Formula  Symmetry  Case  experimental value  Method  Remark  Result
tin carbide  P6_3mc  -  -  mBJ  -  calculated widest gap near the Fermi level 1.524 eV; calculated gap between filled and empty levels 1.524 eV
GaAl2As3  P3m1  Sb_As (next to 1 Al and 3 Ga), site fraction 1/12  -  PBEsol  -  calculated widest gap near the Fermi level 0.882 eV; calculated gap between filled and empty levels 0.882 eV
In5BN6  P31m  -  -  mBJ  -  calculated widest gap near the Fermi level 1.160 eV; calculated gap between filled and empty levels 1.160 eV
In2Ga2SSe3  P3m1  As_Se (site 2 of 3), 8.33% As doping  -  r²SCAN+D3(BJ)-ATM  doubtful: the moment doesn't fit the electron count, so bands are partly filled on this k-mesh  calculated widest gap near the Fermi level 0.329 eV; calculated gap between filled and empty levels 0.000 eV
MoSSe  R3m  As substituting for S, under -3% of biaxial strain in the (0001) plane (on the ordered crystal's own axes), 1 in 12  MoSSe (Janus 1H monolayer, P3m1): optical gap = 1.75 eV (monolayer, 77 K, photoluminescence)  GFN1-xTB (tight binding)  -  calculated widest gap near the Fermi level 0.668 eV; calculated gap between filled and empty levels 0.000 eV
CdZn5S3Se3  P3m1  Sb_S (site 2 of 3), site fraction 1/9  -  HSE06  doubtful: a missing or small moment may come from starting with too little spin, or none  calculated widest gap near the Fermi level 1.704 eV; net spin moment of the cell 0.000 μB; largest spin moment on one atom 0.000 μB
Pb2TiHfO6  Pmm2  neutral O interstitial, 30-atom cell  -  HSE03  -  calculated widest gap near the Fermi level 2.184 eV; calculated gap between filled and empty levels 2.184 eV
In2GaAlO6  P-6m2  -  -  WC  -  calculated widest gap near the Fermi level 1.779 eV; calculated gap between filled and empty levels 1.779 eV
tantala  C2/m  V_O^{0} (site 3 of 3), supercell size: 28 atoms  undoped Ta2O5 (phase not stated): band gap = 4.0 eV  PBE  -  calculated widest gap near the Fermi level 2.631 eV; calculated gap between filled and empty levels 0.682 eV
Ba2ZrTiO6  P4mm  -  Ba2ZrTiO6 (alloy, Pm-3m): band gap = 3.3 eV (diffuse reflectance)  LAK  -  calculated widest gap near the Fermi level 3.017 eV; calculated gap between filled and empty levels 3.017 eV
Zn4TeSe3  P-43m  In substituting for Zn, 1 in 16  -  PBEsol  -  calculated widest gap near the Fermi level 0.643 eV; calculated gap between filled and empty levels 0.000 eV
Ga7AlN8  Cm  Si_N (site 2 of 6), site fraction 1/24  -  LDA  -  calculated widest gap near the Fermi level 0.971 eV; calculated gap between filled and empty levels 0.073 eV
SnGe3Si2N8  Pm  -  -  SCAN  -  calculated widest gap near the Fermi level 2.650 eV; calculated gap between filled and empty levels 2.650 eV
Ga2BP3  Cc  B_i^{0}, supercell size: 36 atoms  -  PBE+D3(BJ)  -  calculated widest gap near the Fermi level 0.780 eV; calculated gap between filled and empty levels 0.000 eV
sinoite (disilicon dinitride oxide)  -  Ga_Si, site fraction 1/12  -  BLYP  -  calculated widest gap near the Fermi level 4.951 eV; calculated gap between filled and empty levels 0.000 eV
Ge4S2SeTe  Pm  V_Ge^{0} (site 1 of 4), supercell size: 32 atoms  -  rVV10  doubtful: the moment doesn't fit the electron count, so bands are partly filled on this k-mesh  calculated widest gap near the Fermi level 0.699 eV; calculated gap between filled and empty levels 0.000 eV
CdAlGaS4  P2  -  -  HSE06@PBE  -  calculated widest gap near the Fermi level 3.381 eV; calculated gap between filled and empty levels 3.381 eV
cubic lanthana  -  Y_La (site 2 of 2), site fraction 1/16  La2O3 (C-form, Ia-3): optical gap = 5.6 eV (film, onset of strong absorption, UV absorption edge)  HSE06+D3(BJ)  -  calculated widest gap near the Fermi level 4.845 eV; calculated gap between filled and empty levels 4.845 eV
boron nitride  P-6m2  O_i^{0}, supercell size: 36 atoms  undoped BN (P-6m2): optical gap = 6.04 eV (deep-UV cryogenic micro-photoluminescence of the exciton)  rev-vdW-DF2  -  calculated widest gap near the Fermi level 3.148 eV; calculated gap between filled and empty levels 3.148 eV
β-LaSc3B4O12  -  -  -  HSE06  -  calculated widest gap near the Fermi level 6.526 eV; calculated gap between filled and empty levels 6.526 eV
RbKMg2F6  P4/mmm  -  -  LDA  -  calculated widest gap near the Fermi level 6.886 eV; calculated gap between filled and empty levels 6.886 eV
WMoSe2Te2  P3m1  -  -  PBE0  -  calculated widest gap near the Fermi level 1.730 eV; calculated gap between filled and empty levels 1.730 eV
zinc telluride  I-4m2  Te_i^{0}, biaxial ε∥ = +1.2% on (001), 32 atoms/cell  undoped ZnTe (F-43m): band gap = 2.39 eV (2 K)  HSE06@PBE  -  calculated widest gap near the Fermi level 1.701 eV; calculated gap between filled and empty levels 1.701 eV
In2SeS2  Cc  -  -  HSE03  -  calculated widest gap near the Fermi level 2.244 eV; calculated gap between filled and empty levels 2.244 eV
HfZrSe4  P-3m1  -  -  rev-vdW-DF2  -  calculated widest gap near the Fermi level 0.225 eV; calculated gap between filled and empty levels 0.225 eV
rock salt rubidium iodide  Fm-3m  -  band gap = 6.1 eV (rocksalt)  HSE06  -  calculated widest gap near the Fermi level 4.772 eV; calculated gap between filled and empty levels 4.772 eV
4H-SiC  P63mc  neutral Si-on-C antisite (site 1 of 2), 32-atom cell  undoped SiC (4H, P63mc): band gap = 3.23 eV (indirect)  LDA  -  calculated widest gap near the Fermi level 0.487 eV; calculated gap between filled and empty levels 0.487 eV
Na2Zn2O3  P21/c  neutral O vacancy (3-fold site), 28-atom cell  -  HSE06@PBE  -  calculated widest gap near the Fermi level 2.640 eV; calculated gap between filled and empty levels 2.640 eV
Cd3Zn3SSe5  P3m1  V_Se^{0} (site 4 of 5), supercell size: 36 atoms  -  PBEsol  -  calculated widest gap near the Fermi level 0.697 eV; calculated gap between filled and empty levels 0.697 eV
Y2ScAlN4  R-3m  O substituting for N (next to 3 Al and 3 Y), 1 in 16  -  r2SCAN  -  calculated widest gap near the Fermi level 0.748 eV; calculated gap between filled and empty levels 0.000 eV
titanium orthosilicate  P2_1  -  -  HSE03  -  calculated widest gap near the Fermi level 5.615 eV; calculated gap between filled and empty levels 5.615 eV
Cd2Zn2SeTe3  Pmm2  -  -  TASK  -  calculated widest gap near the Fermi level 1.878 eV; calculated gap between filled and empty levels 1.878 eV